Q: What does PET-OMat-S (machine-learned potential) give for scandium indium aluminum nitride (ScIn2AlN4) [Amm2]?
A: The bulk modulus K is 135 GPa.

Task: estimate the MACE-MPA-0 (machine-learned potential) result for nickel magnesium antimonide (Ni4MgSb) [C2/m] (remark: doubtful).
Answer: bulk modulus K 130 GPa

Q: What does MACE-MPA-0 (machine-learned potential) give for BeSnGe2P4 [I-4]?
A: The bulk modulus K is 52 GPa.

Q: What does PET-OMat-S (machine-learned potential) give for Ga3Al2AsP4 [Imm2]?
A: The bulk modulus K is 75 GPa.

Q: What does CHGNet 0.3.0 (machine-learned potential) give for chromium iron fluoride (CrFeF6) [R-3] (remark: not the ground state)?
A: The bulk modulus K is 36 GPa.

Task: estimate the PET-MAD-S 1.6 (machine-learned potential) result for strontium platinum iodide (Sr2PtI) [P2_1/m].
Answer: bulk modulus K 32 GPa

Q: What does PET-OMat-S (machine-learned potential) give for intermetallic ScCu2In3 [P6/mmm]?
A: The bulk modulus K is 73 GPa.

Task: estimate the PET-OMat-S (machine-learned potential) result for Y6Al2CrN3 [C2/m] (remark: not the ground state).
Answer: bulk modulus K 74 GPa

Task: estimate the PBEsol result for ordered Zn0.2Cd0.8Se [I-4].
Answer: bulk modulus K 54 GPa

Task: estimate the Stillinger-Weber (force field) result for Zn7S5Te2 [R3m].
Answer: bulk modulus K 106 GPa

Q: What does r²SCAN give for barium copper germanide (BaCuGe3) [I4mm]?
A: The bulk modulus K is 66 GPa.

Task: estimate the PET-OMAD-S (machine-learned potential) result for intermetallic PtCd3 [P4/mmm].
Answer: bulk modulus K 88 GPa

Task: estimate the HSE06 result for BaRh2Cd [R-3m].
Answer: bulk modulus K 69 GPa

Task: estimate the PBEsol result for cobalt monosilicide [P6_3/mmc].
Answer: bulk modulus K 199 GPa
Experimentally, CoSi (P213) has a bulk modulus of 207 GPa.

Q: What does EAM (force field) give for intermetallic CoNiPd [Imm2]?
A: The bulk modulus K is 163 GPa.

Task: estimate the PBEsol result for ZnCd4Se2Te3 [R3m].
Answer: bulk modulus K 46 GPa

Task: estimate the SevenNet-0 (machine-learned potential) result for TiRu2 [Fd-3m].
Answer: bulk modulus K 190 GPa

Task: estimate the PBEsol result for calcium pyrovanadate [C2/m].
Answer: bulk modulus K 77 GPa

Task: estimate the SevenNet-0 (machine-learned potential) result for intermetallic Ta3Co5 [Cmmm] (remark: doubtful: it relaxed to a cell whose proportions differ from the given one's by over 8%).
Answer: bulk modulus K 205 GPa

Task: estimate the PBEsol result for barium calcium tin fluoride (BaCaSnF8) [Cm].
Answer: bulk modulus K 53 GPa

Q: What does PET-OMAD-S (machine-learned potential) give for Mo3Ti3C4N2 [P4mm]?
A: The bulk modulus K is 281 GPa.

Task: estimate the PBEsol result for In2Ga3P2As3 [R3m].
Answer: bulk modulus K 67 GPa

Q: What does PBEsol give for CuCo3Pt2 [P2/m]?
A: The bulk modulus K is 230 GPa.

Task: estimate the LDA result for tin indium telluride (SnIn4Te7) [P-3m1].
Answer: bulk modulus K 42 GPa